First-principles data

[B3LYP] Sc2AlIn3N6 in P2/m: calculated band gap = 2.4 eV
[DFT (PBE)] ordered MgSe0.5S0.5 in P4/mmm: volume = 19 Å³/atom
[GFN1-xTB (tight binding)] ordered Ge0.5Si2.5N4 in F-43m: calculated widest gap near the Fermi level = 3.728 eV, calculated gap between filled and empty levels = 3.728 eV
[HSE06@PBE] 2H-WSe2 in P63/mmc: calculated widest gap near the Fermi level = 1.310 eV, calculated gap between filled and empty levels = 1.310 eV [measured: band gap = 1.2 eV (indirect)]
[r²SCAN+D3(BJ)] hexagonal GaTe in P6_3/mmc, 2D slab, 1 layer: mean distance to the nearest neighbour = 2.546 Å, height between the outermost atoms = 4.951 Å, lattice constant a = 4.067 Å
[DFT (PBE)] Pt2Si in I4/mmm, (100) surface, 5.9 Å film: density of states within about 0.2 eV of the Fermi level = 0.377 states/eV per atom
[DFT (PBEsol)] HfNbCN in P-6m2, (11-20) surface, 5.6 Å film: calculated band gap = 0.0 eV
[WC] (100)-oriented ZrTa2 surface in I4/mmm, 6.7 Å film: work function = 3.1 eV
[DFT-LDA] Na3InCo2O6 in C2/m (remark: doubtful): hole mass (harmonic mean over directions) = 3.522 m_e
[WC] BeFeNiSi in F-43m, (110) surface, 9.5 Å film (remark: doubtful): density of states within about 0.2 eV of the Fermi level = 0.591 states/eV per atom
[DFT (PBE)] C4Si in R-3m, C_{Si}^× defect, 70-atom cell, C-rich (remark: doubtful: it includes the strain energy of another functional's geometry): formation energy = 1.5 eV
[MACE-MPA-0+D3(BJ) (machine-learned potential)] cubic ZnTe: volume = 29 Å³/atom [measured: volume = 28.22 Å³/atom (diffraction)]